Within HSE, K₂CsAs (Fm3̄m) is found to have a computed electronic band gap of 1.6 eV.
rhombohedral NbLiO₃ (R3c) (biaxial ε∥ = +1%, (112̄0) plane) was studied in HSE, where its computed electronic band gap equals 5.1 eV. When unstrained NbLiO3 (R3c) is measured, the optical gap is 3.83 eV (optical absorption).